HSE06 gives ZnPb₂O₂BrCl [#8] a calculated band gap of 3.32 eV.
SCAN+rVV10 gives TaBiPbBaO₆ [#8] a calculated band gap of 2.60 eV.
TPSSh gives Zn₄MgSe₅ [#119] a calculated band gap of 2.30 eV.
LDA gives AgNa₂I₃ [#71] a calculated band gap of 1.92 eV.
HSE06 gives ScYSbAsO₈ [#119] a calculated band gap of 4.80 eV.
HSEsol gives Yb6LuScO2 [Fm-3m] a calculated band gap of 0.00 eV.
r²SCAN+SOC gives HgIn2PbCl4 [C2/m] a calculated band gap of 1.26 eV.
HSE12s predicts that SnRh₂Ba [#166] (+1.5% uniaxial deformation along [0001]) has a calculated band gap of 0.00 eV.
HISS predicts that FrScSe2 [R-3m] (on the lattice of FrLuSe2) has a calculated band gap of 2.73 eV.
r²SCAN+SOC predicts that Al₃InAs₂Sb₂ [#160] (under biaxial strain of +1.5% in the (0001) plane) has a calculated band gap of 0.59 eV.
HSE06 gives GeSiC₂ [#115] (under biaxial strain of +2% in the (001) plane) a calculated band gap of 2.51 eV.
OFR2 predicts that HfZrIr4Ga2 [Cmmm] has a calculated band gap of 0.00 eV.
TASK gives Al₃GaAsSb₃ [#160] (-3% uniaxial deformation along [1-100]) a calculated band gap of 1.19 eV.
evGW0@r²SCAN gives PbMgCd2Zn2Se6 [Cm] a calculated band gap of 2.46 eV.
r²SCAN+SOC predicts that TlCu₂Mg₃ [#123] has a calculated band gap of 0.00 eV.
PBEsol+DMFT predicts that Al₅Mn [#189] (under biaxial strain of +0.5% in the (0001) plane) has a calculated band gap of 0.00 eV.
HSE12 predicts that Hg₂Pb₄Se₄TeS [#8] has a calculated band gap of 0.80 eV.
MVS gives Al5C3N [P63mc] (-1.5% biaxial strain in the (10-10) plane) a calculated band gap of 1.06 eV. As measured, unstrained Al5C3N (alloy, P63/mmc) has a band gap of 2.2 eV.
BLYP gives Ca₄Sr₂Ba₂Si₃Ge [#107] a calculated band gap of 0.32 eV.
SCAN+rVV10 predicts that double perovskite NbScBa₂O₆ has a calculated band gap of 3.23 eV.
HSE06 predicts that Co3Al2Ge2 [Immm] (+1% biaxial strain in the (100) plane, other dimensions held) has a calculated band gap of 0.00 eV.
HSE06 predicts that In₇AsSb₆ [#160] has a calculated band gap of 0.00 eV.
HSE06 predicts that TiAl2 [Pmmn] has a calculated band gap of 0.00 eV.
HSE12s predicts that Ag2HgGeS2Se2 [Fmm2] has a calculated band gap of 0.94 eV.